{"compound": "Au2Na", "space_group": "Fd-3m", "system": "at 5 GPa", "method": "DFT (PBEsol)", "a-axis length [Å]": 7.711, "mass density [g/cm^3]": 12.08, "mean NN distance [Å]": 2.883, "shortest center-to-vertex distance in the Au coordination polyhedron [Å]": 2.726, "first-shell Au bond distance (max.) [Å]": 2.726, "ΔV/V_0 [%]": -4.877, "measured": "Au2Na (Cu2Mg type (C15), Fd-3m) at ambient pressure: a = 7.81 Å"}
{"compound": "CoInNiZr2", "space_group": "Cmmm", "method": "DFT (PBEsol)", "a-axis length [Å]": 10.07, "unit-cell parameter b [Å]": 10.16, "lattice constant c [Å]": 3.239, "mass density [g/cm^3]": 8.315, "mean NN distance [Å]": 2.626, "shortest center-to-vertex distance in the Zr coordination polyhedron [Å]": 2.583}
{"compound": "NiP4Sn3", "space_group": "I-42m", "system": "at 4 GPa", "method": "DFT (PBE)", "a-axis length [Å]": 5.626, "lattice constant c [Å]": 11.29, "mass density [g/cm^3]": 5.005, "mean NN distance [Å]": 2.304, "mean distance d_avg of the 4 nearest atoms from the Sn site [Å]": 2.546}
{"compound": "CRu2Te", "space_group": "Pmn2_1", "system": "+0.8% (001) biaxial strain", "method": "DFT (PBE)", "a-axis length [Å]": 3.068, "unit-cell parameter b [Å]": 7.535, "lattice constant c [Å]": 5.441, "mass density [g/cm^3]": 9.022, "mean NN distance [Å]": 2.157, "shortest center-to-vertex distance in the Te coordination polyhedron [Å]": 2.651}
{"compound": "GaS", "system": "sheet", "method": "DFT (PBE)", "a-axis length [Å]": 3.642, "mean NN distance [Å]": 2.371, "thickness t measured between outermost atomic centres [Å]": 4.671, "shortest center-to-vertex distance in the S coordination polyhedron [Å]": 2.371, "first-shell S bond distance (max.) [Å]": 2.371}
{"compound": "Ga5Lu3Ni", "space_group": "P-62m", "system": "+1% axial strain in the [0001] direction", "method": "DFT (PBE)", "a-axis length [Å]": 6.773, "lattice constant c [Å]": 4.217, "mass density [g/cm^3]": 9.239, "mean NN distance [Å]": 2.687, "shortest center-to-vertex distance in the Lu coordination polyhedron [Å]": 2.767, "first-shell Lu bond distance (max.) [Å]": 3.553}
{"compound": "GaInO6Sc2", "space_group": "P-3m1", "system": "-2% (0001) biaxial strain", "method": "DFT (PBEsol)", "a-axis length [Å]": 3.300, "lattice constant c [Å]": 12.56, "mass density [g/cm^3]": 5.192, "mean NN distance [Å]": 2.043, "shortest center-to-vertex distance in the Ga coordination polyhedron [Å]": 2.118, "first-shell Ga bond distance (max.) [Å]": 2.118}
{"compound": "Gd3Na3Si4W", "space_group": "P3m1", "method": "PBE+U", "a-axis length [Å]": 9.819, "lattice constant c [Å]": 6.119}
{"compound": "CuMnAs", "space_group": "Pmm2", "system": "+0.5% biaxial strain in the (001) plane", "method": "DFT (PBEsol)", "a-axis length [Å]": 3.643, "unit-cell parameter b [Å]": 3.761, "lattice constant c [Å]": 6.024, "mass density [g/cm^3]": 7.782, "mean NN distance [Å]": 2.442, "shortest center-to-vertex distance in the As coordination polyhedron [Å]": 2.418}
{"compound": "monoclinic HfO2", "space_group": "P21/c", "system": "+0.5% biaxial strain in the (010) plane", "method": "DFT (PBEsol)", "a-axis length [Å]": 5.125, "unit-cell parameter b [Å]": 5.154, "lattice constant c [Å]": 5.292, "mass density [g/cm^3]": 10.15, "mean NN distance [Å]": 2.073, "shortest center-to-vertex distance in the O coordination polyhedron [Å]": 2.039, "measured": "HfO2 (P21/c): a = 5.117, b = 5.175, c = 5.291 Å (on the paper's own axes); unstrained HfO2 (monoclinic, baddeleyite type, P21/c): density = 10.108 g/cm³ (298 K, X-ray density)"}
{"compound": "Eu3Ge6Si2Sr", "space_group": "C2", "method": "PBE+U", "a-axis length [Å]": 9.525, "unit-cell parameter b [Å]": 9.478, "lattice constant c [Å]": 6.696, "lattice angle β of the conventional cell [degrees]": 90.40}
{"compound": "Na2TaNbO6", "space_group": "R3", "system": "+1% uniaxial strain along [0001]", "method": "DFT (PBE)", "a-axis length [Å]": 5.532, "lattice constant c [Å]": 13.96, "mass density [g/cm^3]": 5.598, "mean NN distance [Å]": 2.023, "shortest center-to-vertex distance in the O coordination polyhedron [Å]": 1.913, "first-shell O bond distance (max.) [Å]": 2.104}